Computed values

Y₃Pt₄Ge₆ (yttrium platinum germanide) (P2₁/m, monoclinic), (014) facet
functional: r²SCAN
remark: on (014), next to Ge, Pt and Y
energy of H2's fragments side by side in r2SCAN: -0.56 eV

Mg₂Ga₂Se₄S (P-3m1, trigonal)
functional: r2SCAN+rVV10
calculated band gap: 1.15 eV

Ti₅Si₃C(11-22) surface (P6₃/mcm, hexagonal)
functional: the study of adsorption in HSE06 (starting from r2SCAN's structures)
adsorption energy of Cl by HSE06: -2.649 eV

Pt₃B₂ (platinum boride) (R-3c, rhombohedral), (0001) facet
functional: r²SCAN
surface energy: 1.56 J/m2

Sc4SeS3 (Cmmm)
functional: r2SCAN+rVV10
magnetic moment: 0.00 μB/atom

NbB₃ (niobium boride) (C2/c, monoclinic)
functional: r2SCAN+rVV10
magnetic moment: 0.00 μB/atom

intermetallic V₆MnGa(321) surface (Pm-3, cubic)
functional: r²SCAN
surface energy: 2.58 J/m2

MnP-type IrSi(011) surface (Pnma, orthorhombic)
functional: r²SCAN
work function: 4.83 eV
measured: IrSi (Pnma): work function = 5.08 eV (photoemission in UHV)

ZnGaAlO4 (Imma), V on Ga's site
functional: the study of a defect (r2SCAN, against HSE06's band edges)
defect's formation energy in mid-gap, under the growth that favours it: 0.07 eV

YMgPd (P-62m), (11-20) surface
functional: r²SCAN
surface energy: 1.08 J/m2

CaSnTeO₆ (P312, trigonal)
functional: HSE
volume: 13.5 Å³/atom

Ag₇CuCr₈Hf₈S₃₂(101) surface (Fmm2, orthorhombic)
functional: r²SCAN
surface energy: 0.71 J/m2

ThTi₂O₆ (thorium titanium oxide) (C2/m, monoclinic), F-on-O substitution (F_O)
functional: r2SCAN, against HSE06's band edges
defect's donor level, below the conduction-band bottom: 0.69 eV
defect's deepest level, from the nearer band edge: 0.69 eV

Cu₂SeBr (I-42d, tetragonal)
functional: HSE06+D3
magnetic moment: 0.23 μB/atom

Hg5Te4Se (R3m)
functional: HSE
calculated band gap: 0.00 eV

intermetallic TmIn₂Sn (P4/mmm, tetragonal)
functional: r²SCAN
density: 8.79 g/cm³
energy above competing phases: 18 meV/atom
states at Fermi level: 0.43 per eV per atom